Computed values

When K2O (Fm-3m) is measured, the volume is 22.22 Å³/atom (diffraction). Within optB88-vdW, antifluorite dipotassium oxide (Fm-3m) is found to have a volume of 21.5 Å³ per atom. Measurements on MnPt (P4/mmm) find a volume of 14.66 Å³/atom (diffraction). Within DFT-PBE, MnPt (P4/mmm) is found to have a volume of 14.6 Å³ per atom. When NaSmP2S6 (P21/c) is measured, the volume is 21.80 Å³/atom (diffraction). Within r2SCAN+rVV10, NaSmP2S6 (P21/c) is found to have a volume of 21.7 Å³ per atom. As measured, BaSn2S5 (Pccn) has a volume of 25.21 Å³/atom (293 K, diffraction). BaSn2S5 (Pccn) was studied in DFT (r2SCAN), where its volume equals 26.2 Å³ per atom. Measurements on CdP4 (P21/c) find a volume of 20.67 Å³/atom (diffraction). cadmium tetraphosphide (CdP4) (P21/c) was studied in DFT (r2SCAN), where its volume equals 20.7 Å³ per atom. Experimentally, Dy (P63/mmc) has a volume of 31.52 Å³/atom (diffraction). hcp Dy (P63/mmc) was studied in revTPSS, where its volume equals 30.5 Å³ per atom. Measurements on RhSe2 (Pa-3) find a volume of 17.84 Å³/atom (diffraction). Within optB86b-vdW, pyrite-type rhodium diselenide (Pa-3) is found to have a volume of 18.5 Å³ per atom. In experiments on Ba2TiO4 (P21/c), the volume is 17.61 Å³/atom (diffraction). Within vdW-DF-cx, monoclinic barium orthotitanate is found to have a volume of 17.4 Å³ per atom. AlV4S8 (F-43m) was studied in RPBE, where its volume equals 18.3 Å³ per atom. When WC (P-6m2) is measured, the volume is 10.38 Å³/atom (300 K, diffraction). Within hybrid DFT (HSE06), hexagonal WC (P-6m2) is found to have a volume of 10.3 Å³ per atom. As measured, Pb4V2O4(Se2O5)(SeO3)4 (Fdd2) has a volume of 15.07 Å³/atom (296 K, diffraction). Within optB86b-vdW, Pb4V2O4(Se2O5)(SeO3)4 (Fdd2) is found to have a volume of 15.0 Å³ per atom. In experiments on SrS (Fm-3m), the volume is 27.26 Å³/atom (diffraction). Within hybrid DFT (HSE06), rock-salt strontium sulphide (Fm-3m) is found to have a volume of 27.4 Å³ per atom.